Calculated properties

When AuAgPb₆ in R3̄m, no. 166 is calculated with PET-OMat-S (machine-learned potential), the formation energy from the elements is 0.1 eV per atom.
We ran PW91 on 4H-germanium (+2% biaxial strain in the (0001) plane) and found that its direction-averaged in-plane stress σ_ip (positive for tension) is 2.560 GPa.
When a two-dimensional structure of bismuth sulfide is calculated with SCAN, the theoretical lowest direct bandgap is 1.752 eV.
When fcc platinum is calculated with LDA, the mean atomic volume is 15 Å³/atom. In experiments on it, the volume is 15.08 Å³/atom (diffraction).